At the r2SCAN level, cubic Ti₃TaC₄ (Pm3̄m) shows an orientation-averaged linear expansion coefficient α(300 K) of 5.6 ppm/K, an average linear thermal expansion coefficient between 300 and 1000 K of 7.0 ppm/K, a coefficient of thermal expansion at room temperature in the full quasiharmonic approximation of 5.7 ppm/K, a Grüneisen parameter γ at room temperature of 1.67, a thermal pressure coefficient at room temperature of 4.7 MPa/K and a zero-point volume expansion of 0.67 % of volume.
At the r2SCAN+rVV10 level, tetragonal BiF₅ (I4/m) shows an orientation-averaged linear expansion coefficient α(300 K) of 45.0 ppm/K, a Grüneisen parameter γ at room temperature of 1.08, a thermal pressure coefficient at room temperature of 2.7 MPa/K, a zero-point volume expansion of 1.22 % of volume, a 300 K volume of 14.67 Å³ per atom and a mass density at room temperature of 5.73 g/cm3. Experimentally, it has a volume of 15.26 Å³/atom (diffraction) and a density of 5400 kg/m³, or 5.4 g/cm³ (298 K).